Crystal, Symmetry, System, Functional, Remark, Result, experiment
Pt2Se10Sn2Ti, "C2/m, No. 12", "2D sheet, 2 layers thick", HISS, -, CBM depth below vacuum 5.32 eV, -
Mo4S5Se2Te, "Pm, No. 6", -, r2SCAN+D3(BJ), -, hole effective mass mh* harmonically averaged over directions 0.882 m_0, -
CuHgO2, "C2/m, No. 12", "(0 1 0)-oriented surface, 4.5 Å thin film", GGA-PBEsol, -, highest spin moment of any atom 0.239 Bohr magnetons, -
AlFe5V4, "P4/mmm, No. 123", -, PBEsol+DMFT, -, largest long-lived d-shell local moment in the paramagnetic state 0.880 Bohr magnetons; largest instantaneous d-shell magnetic moment 1.903 Bohr magnetons; effective mass enhancement 1.946, -
AsMgRu, "P-62m, No. 189", "(10-10)-oriented surface, 11.6 Å thin film", LDA, -, WF 4.43 eV, -
Pb4CdS5, I4, "Ga substituting for Cd, 1 in 4", r²SCAN, "doubtful: the k-mesh, or the interpolation on it, may be too coarse", average bond length at the dopant site (5 nearest neighbors) 2.466 Å, -
cobalt(II) selenide (CoSe), "P-3m1, No. 164", "neutral interstitial H atom (H(i)), 36-atom supercell", rVV10, -, average DOS within approximately ±0.4 eV of the Fermi level 1.032 states/eV per atom, -
Fe3Pt2, -, "(001) surface slab, slab thickness ca. 9 Å, Miller indices {100} in the underlying cubic lattice, Co substitution at the outermost Fe positions", vdW-DF-cx+SOC, -, average DOS within approximately ±0.2 eV of the Fermi level 1.404 states/eV per atom; highest spin moment of any atom 2.826 Bohr magnetons; largest orbital moment magnitude on any atom 0.095 Bohr magnetons, -
Al3Ru4W, "I4/mmm, No. 139", "(1 0 0)-oriented surface, 6.4 Å thin film", r²SCAN, -, average DOS within approximately ±0.2 eV of the Fermi level 0.752 states/eV per atom, -
YCu3P2, P-3m1, "(11-20) surface, 3.9 Å film", r2SCAN+rVV10, -, CBM depth below vacuum 4.03 eV, -
ordered Cd0.5Zn0.5Te, "Pmc21, No. 26", "(1 1 0)-oriented surface, 3.8 Å thin film", r²SCAN, -, calculated energy band gap 2.37 eV, -
Rb2CuCl2Br2, P21/c, -, HSE, -, calculated maximum gap around the Fermi energy 2.965 eV, "Rb2CuCl2Br2 (Cmce): optical gap = 1.88 eV (powder, called the band gap by the source)"
Cs2NiBr5, I4mm, "(100) surface, 18.8 Å film", GGA-PBEsol, -, net magnetic moment μ 0.12 μB per atom, -
Sc3PdAg2, P4/mmm, -, r2SCAN-L, doubtful: it includes the strain energy of another functional's geometry, ΔEf -0.43 eV per atom, -
Ge2Ni5Ru2Si2, "P3m1, No. 156", "Al dopant on a Ni site (Al(Ni)) (next to 1 Ge, 3 Ni, 6 Ru and 4 Si), 1 out of 15", r²SCAN, -, cell parameter a 3.952 Å; cell parameter along the c axis 10.18 Å; average bond length at the dopant site (14 nearest neighbors) 2.671 Å; ΔV_atom/V_atom 1.197 %, -
C4SiTi2W, "Pm, No. 6", "Ge dopant on a C site (Ge(C)) (next to 1 Si, 2 Ti and 1 W), 1 out of 16", SCAN+rVV10, -, average DOS within approximately ±0.4 eV of the Fermi level 0.332 states/eV per atom, -